Computed values

Measurements on AgAlO2 (P63/mmc) find a volume of 11.09 Å³/atom (diffraction). Calculations on delafossite silver aluminum oxide [R-3m] with PBEsol+D3 yield a mean atomic volume of 11 A^3/atom.

Calculations on hexagonal BaZrSe3 [P63/mmc] with r2SCAN+SOC (remark: doubtful: it includes the strain energy of another functional's geometry) yield an enthalpy of formation of -1.9 eV per atom.

Calculations on Bi2FeO6Sc [P4/mmm] with PBEsol yield a net spin moment of 0.2 Bohr magnetons per atom.

Calculations on Ba2O6RuTi [Amm2] with MACE-MPA-0 (machine-learned potential) yield a VRH shear modulus G of 63.08 GPa, a modulus of elasticity (Hill average) of 163.6 GPa, a Poisson's ratio (Voigt–Reuss–Hill average) of 0.296, a polycrystalline longitudinal sound velocity of 5.821 km/s, a transverse elastic wave velocity in the polycrystal of 3.131 km/s and a ΘD (elastic) of 438.1 K.

Calculations on S5TaV [Pm] with LDA yield a smallest first-neighbour distance of sulfur of 2.190 Å and a maximum first-shell S–neighbour separation r_max of 2.374 Å.

Calculations on TaW2 [Fmmm] (+1% uniaxial strain along [100]) with EAM (force field) yield a mean atomic volume of 17 A^3/atom.

Calculations on beta-LiPb with r2SCAN yield a density of states N(E) averaged over approximately EF ± 0.2 eV of 0.326 states/eV per atom and an average electron speed at the Fermi level of 14.71 10⁵ m/s.

With r2SCAN, we obtain for Cu2GaInO4 [C2/m] (pressurized to 7.5 GPa) a lowest ω_opt(Γ) (< 0 if imaginary) of 99.61 1/cm.

Calculations on As2Ge2STe4 [Cm] (cell parameters taken from Ge2In2STe4) with r2SCAN yield a density of states N(E) averaged over approximately EF ± 0.2 eV of 0.127 states/eV per atom.

Calculations on Ge3Pd3PtSi [Pm] with SevenNet-l3i5 (machine-learned potential) (remark: without LO-TO splitting) yield a highest optical phonon frequency at Γ of 310 1/cm.

With LDA, we obtain for In3Mg [I4/mmm] a mean atomic volume of 24 A^3/atom.

Calculations on Fe7Co6Ni [P2/m] with PBEsol yield a computed band gap of 0.0 eV.

With PBEsol, we obtain for Cd3SeTe2 [I-4m2] (-1.6% biaxial strain in the (001) plane) a mean atomic volume of 32 A^3/atom.

With PBEsol, we obtain for GaVO4 [Pmc21] a direction-averaged hole mass mh (harmonic mean) of 2.569 m_0.

With PBEsol, we obtain for AsCs2SeY [P-6m2] (uniaxial [11-20] strain of +0.8%) (remark: without LO-TO splitting) a highest optical phonon frequency at Γ of 224 1/cm.

Calculations on Fe2O6PbSn [R3] with PBEsol yield a largest atomic spin magnetic moment of 3.678 μB.

Calculations on enargite AsCu3S4 ((001)-plane biaxial strain: +1.5%) with PBE yield a strain energy of 3.066 meV per atom and an average in-plane stress (σxx + σyy)/2 (tensile > 0) of 2.045 GPa.

Calculations on BiSbSeTe2 [P21/m] (+1.6% biaxial strain in the (010) plane) with PBE+D3(BJ) yield a mean atomic volume of 32 A^3/atom.

With PBEsol, we obtain for Cu2GaAlO4 [P-3m1] (-0.5% uniaxial strain along [11-20]) (remark: doubtful) a direction-averaged hole mass mh (harmonic mean) of 2.235 m_0.

With PET-OMat-S (machine-learned potential), we obtain for KLaO6Ti2 [I-42m] ((001)-plane biaxial strain: +3%) a mean atomic volume of 13 A^3/atom.

Calculations on ruthenium(IV) oxide [Pa-3] with r2SCAN (remark: doubtful: it includes the strain energy of another functional's geometry) yield a ΔE relative to the rutile structure of 62.74 meV per atom.

Experimentally, CuI (F-43m) has a band gap of 3.12 eV (γ, zincblende, 0 K, direct). With PBEsol, we obtain for zinc-blende copper iodide a computed lowest direct bandgap of 1.191 eV.

With PBEsol, we obtain for GeO4Si [I4_1md] (uniaxial [001] strain of +0.75%) a unit-cell edge length a of 6.081 Å, a c lattice constant of 5.618 Å, a ρ of 5.267 g/cm3, a mean nearest-neighbor separation of 1.796 Å, a smallest first-neighbour distance of oxygen of 1.773 Å and a maximum first-shell O–neighbour separation r_max of 1.889 Å.

Calculations on Ni4GeSi3 [R3] (+2.4% uniaxial strain along [1-100], other dimensions held) with MACE-MPA-0 (machine-learned potential) yield a strain energy of 5.005 meV per atom and a uniaxial stress (tension positive) of 5.473 GPa.

Calculations on C5HfSi4 [R3m] with WC yield a direction-averaged hole mass mh (harmonic mean) of 0.725 m_0.

With rev-vdW-DF2, we obtain for AgGaPtZn [F-43m] an enthalpy of formation of -0.1 eV per atom.

With PBE, we obtain for GeCSi6 [Pm] a mean atomic volume of 18 A^3/atom.

With PBE+D3(BJ), we obtain for S2Se2SnTi [P2/m] (cell parameters taken from TiPtS2Se2) a density of states N(E) averaged over approximately EF ± 0.2 eV of 0.206 states/eV per atom.

As measured, unstrained Bi2Te3 (R-3m) has a volume of 33.87 Å³/atom (diffraction). With GFN1-xTB (tight binding), we obtain for bismuth(III) telluride [R-3m] ((0001)-plane biaxial strain: -2%) a mean atomic volume of 30 A^3/atom.

With PBEsol, we obtain for ZrTaSi2 [P4/mmm] a density of states N(E) averaged over approximately EF ± 0.2 eV of 0.535 states/eV per atom and an average electron speed at the Fermi level of 4.449 10⁵ m/s.

Calculations on Ir3SeTe5 [Cm] ((010)-plane biaxial strain: -1.6%) with PBE yield a mean atomic volume of 23 A^3/atom.

Calculations on FeMnNi6 [P4/mmm] ((100)-plane biaxial strain: +1%) with PET-OMat-S (machine-learned potential) yield a mean atomic volume of 11 A^3/atom.